{"formula": "RuCo2Al", "sg": "Fm-3m", "xc": "PET-OMat-S (machine-learned potential)", "volume [Å³ per atom]": 12}
{"formula": "intermetallic IrAg₂Zn₅", "sg": "C2/m", "case": "neutral zinc on the silver site, 32-atom supercell, referenced to the pure elements", "xc": "r²SCAN", "formation energy [eV]": 0.0}
{"formula": "SnPb₄Se₄Te", "sg": "R3̄m", "xc": "PET-MAD-S 1.6 (machine-learned potential)", "lowest optical phonon at the zone centre (negative if imaginary) [cm⁻¹]": 10.73}
{"formula": "Hf3MnN", "sg": "Cmcm", "case": "(110) surface, 9.3 Å film", "xc": "PBEsol", "density of states within about 0.2 eV of the Fermi level [states/eV per atom]": 0.825, "spin polarisation near the Fermi level [%]": -6.23, "largest spin moment on one atom [μB]": 2.882}
{"formula": "intermetallic Ti₃Ta", "sg": "Imm2", "case": "(100) face, slab thickness = 7.0 Å", "xc": "PBEsol", "work function [eV]": 3.4}
{"formula": "Sr₂SbSnP", "sg": "P2₁/m", "xc": "PET-OMat-S (machine-learned potential)", "formation energy [eV per atom]": -0.8}
{"formula": "Ac₂O₃ (actinium oxide)", "sg": "P3̄m1", "case": "substitutional sulfur on the oxygen site (6-fold site), substituted fraction x = 1/27", "xc": "HSE06", "substitution energy [eV]": 1.9}
{"formula": "Li₂CaBr₄ (lithium calcium bromide)", "sg": "C2/m", "case": "(110) face, slab thickness = 12.1 Å", "xc": "HSE06", "electron affinity [eV]": 2.2}
{"formula": "ScAl₂Si (scandium aluminum silicide)", "sg": "P4/mmm", "case": "substitutional indium on the aluminum site, substituted fraction x = 1/16", "xc": "HISS", "density of states within about 0.4 eV of the Fermi level [states/eV per atom]": 0.307}
{"formula": "VMo₂B₂ (vanadium molybdenum boride)", "sg": "P4/mbm", "case": "(101) face, slab thickness = 8.2 Å", "xc": "r²SCAN", "density of states within about 0.2 eV of the Fermi level [states/eV per atom]": 0.486}
{"formula": "L12 Al₃Yb", "xc": "MS-B86bl", "remark": "doubtful: it includes the strain energy of another functional's geometry", "formation energy [eV per atom]": -0.2, "measured": "formation enthalpy -130 kJ/mol (powder, direct calorimetry)"}
{"formula": "CaPb4S5", "sg": "I4/m", "case": "neutral S vacancy (next to 2 Ca and 4 Pb), 40-atom cell, from the pure elements", "xc": "vdW-DF3-opt1", "remark": "doubtful: it includes the strain energy of another functional's geometry", "formation energy [eV]": 3.1}
{"formula": "CuAsO4", "sg": "C2/c", "xc": "PBEsol", "bulk modulus [GPa]": 29}
{"formula": "SnZrS₂Te₂", "sg": "P3m1", "case": "substitutional tungsten on the tin site (next to 6 Te), substituted fraction x = 1/8", "xc": "r²SCAN", "density of states within about 0.4 eV of the Fermi level [states/eV per atom]": 0.346}
{"formula": "intermetallic ZrInAl₂", "sg": "I4̄m2", "xc": "OFR2", "remark": "doubtful: it includes the strain energy of another functional's geometry", "formation energy [eV per atom]": -0.4}
{"formula": "gamma-AlTi", "case": "neutral vacant aluminum site, supercell size: 32 atoms, chemical potential limit: Al-rich", "xc": "PET-MAD-S 1.6 (machine-learned potential)", "formation energy [eV]": 3.0}